Computed values

ordered Nb0.2Ta0.8 (I4/mmm) / DFT (PBEsol) / volume 17.6 Å³/atom
ScAuF4 (P4/mmm) / WC / volume 12.8 Å³/atom
NbFePt2 (P4/mmm) / DFT (PBEsol) / volume 14.3 Å³/atom
ordered CsLiS0.5Se0.5 (P4mm) / DFT (r2SCAN) / volume 27.6 Å³/atom
TiNiAg (I4mm) / DFT (PBEsol) / volume 14.2 Å³/atom
LiCd2GaSe4 (I-4) / DFT (r2SCAN) / volume 25.8 Å³/atom
MoRu5Si4 (P4/mmm) / PET-MAD-S 1.6 (machine-learned potential) / volume 12.8 Å³/atom
L12 TiPt3 (Pm-3m), at 4 GPa / PET-OMat-S (machine-learned potential) / volume 15.1 Å³/atom; vs experiment: TiPt3 (Pm-3m) at ambient pressure: volume = 14.80 Å³/atom (diffraction)
Ta2CuPdAl2 (C2/m) / EAM (force field) (remark: doubtful: it relaxed to a cell whose proportions differ from the given one's by over 8%) / volume 16.1 Å³/atom
ordered In0.4Al0.6As0.6P0.4 (R3m) / DFT (r2SCAN) / volume 24.0 Å³/atom
HfSnO4 (Cmmm), at 6 GPa / TM / volume 12.1 Å³/atom
LiSc2O3H (Immm) / DFT (PBEsol) / volume 8.5 Å³/atom
B5P2AsBi2 (C2) / DFT-LDA / volume 14.5 Å³/atom
Ta4CoSi (I422), -0.8% uniaxial strain parallel to [110] / HSE03+SOC / volume 15.6 Å³/atom
InGeSb (P3m1) / DFT (PBEsol) / volume 25.2 Å³/atom
YRu2Ga2C (P4/mmm) / PET-OMat-S (machine-learned potential) / volume 15.5 Å³/atom
CdBe5S5Se (P3m1) / PET-OMAD-S (machine-learned potential) / volume 16.2 Å³/atom
TiRu2RhAl2 (P2/m) / DFT (PBEsol) / volume 13.5 Å³/atom
Cu4TiTe4 (I-42m), -0.75% uniaxial strain parallel to [110] / DFT (r2SCAN) / volume 23.7 Å³/atom
C49 hafnium disilicide (Cmcm), under biaxial strain of +1% in the (010) plane / DFT (PBEsol) / volume 16.1 Å³/atom; vs experiment: unstrained HfSi2 (Cmcm): volume = 16.23 Å³/atom (diffraction)
ZnSiO3 (P-1) / DFT (PBEsol) / volume 12.5 Å³/atom; vs experiment: ZnSiO3 (C2/c): volume = 11.05 Å³/atom (diffraction)
ScSb (P63/mmc), at 2 GPa / PET-OMat-S (machine-learned potential) / volume 25.4 Å³/atom; vs experiment: ScSb (Fm-3m) at ambient pressure: volume = 25.14 Å³/atom (diffraction)
pyrite-type zinc dioxide, under biaxial strain of -4.5% in the (001) plane / AM05 / volume 9.2 Å³/atom
Nb4PdIn (P2/m) / BEEF-vdW / volume 18.2 Å³/atom